Calculated properties

compound & symmetry & method & result & lab value \\
\hline
NbN & R-3m & r²SCAN & net moment 0.00 μB/atom & - \\
Lu4B2O9 & Cm & PBE0 & net moment 0.00 μB/atom & - \\
orthorhombic PdK$_{2}$C$_{2}$ & Fddd, No. 70 & r2SCAN+rVV10 & volume 23.5 Å³/atom & - \\
monoclinic AgAsSe$_{2}$ & P2$_{1}$/c, No. 14 & HSE & calculated band gap 0.61 eV & AgAsSe2 (rocksalt (B1), Fm-3m): band gap 0.9 eV \\
trigonal MgNa$_{2}$S$_{2}$ & P-3m1, No. 164 & r2SCAN+rVV10 & volume 19.8 Å³/atom & - \\
triclinic Ba$_{3}$Sn$_{2}$O$_{8}$H$_{2}$ & P1, No. 1 & r2SCAN+rVV10 & calculated least direct gap 2.66 eV & - \\
triclinic AgTlF$_{6}$ & P-1, No. 2 & GGA-PBEsol & calculated least direct gap 1.41 eV & - \\
orthorhombic Ba$_{3}$Li$_{4}$As$_{4}$ & Immm, No. 71 & r²SCAN & energy of formation -1.12 eV/atom & - \\
Ba11VO13 & P4/mmm & r2SCAN+U & energy of formation -2.86 eV/atom & - \\
tetragonal AlNaSiS$_{4}$ & I-4, No. 82 & DD-RSH-CAM & calculated band gap 6.23 eV & - \\
NaMnO2 & Cmcm & r2SCAN+U+rVV10 & density 4.26 g/cm³; energy above competing phases 20 meV/atom & NaMnO2 (β, Pmmn): density 4.2 g/cm³ \\
M'-type lutetium tantalate & - & r²SCAN & density 9.73 g/cm³ & LuTaO4 (phase not stated): density 9.75 g/cm³ \\
orthorhombic CuNaS & Pnma, No. 62 & HSE & calculated least direct gap 2.65 eV & - \\
orthorhombic Cu$_{2}$RbBr$_{3}$ & Cmcm, No. 63 & r²SCAN & density 4.39 g/cm³; cohesive energy 3.00 eV/atom & - \\
SrNiO3 & Pnma & r2SCAN+U & net moment 0.00 μB/atom & - \\
rhombohedral Sc$_{2}$O$_{3}$ (scandia) & R-3c, No. 167 & HSE & net moment 0.00 μB/atom & - \\
tetragonal AgMg$_{7}$ & P4/mmm, No. 123 & r²SCAN & energy of formation -0.04 eV/atom & - \\
monoclinic CuMn$_{2}$H$_{4}$As$_{2}$O$_{10}$ & P2$_{1}$/c, No. 14 & HSE & calculated least direct gap 2.66 eV & - \\
Tl2MoCl6 & I4/mmm & r2SCAN+rVV10 & net moment 0.00 μB/atom & - \\
trigonal ZnNi$_{9}$Ta$_{2}$ & P-3m1, No. 164 & r²SCAN & energy of formation -0.28 eV/atom & - \\
tetragonal GaInAg$_{2}$Te$_{4}$ & I-4, No. 82 & r2SCAN+rVV10 & shear modulus 15 GPa; Young's modulus 41 GPa & - \\
orthorhombic PtNiGe & Pnma, No. 62 & r²SCAN & energy of formation -0.34 eV/atom & - \\
trigonal ZnTlCl$_{4}$ & P-3, No. 147 & r²SCAN & volume 26.5 Å³/atom & - \\
CoNa4O3 & Cc, no. 9 & r²SCAN & volume 14.4 Å³/atom & volume 14.67 Å³/atom (diffraction) \\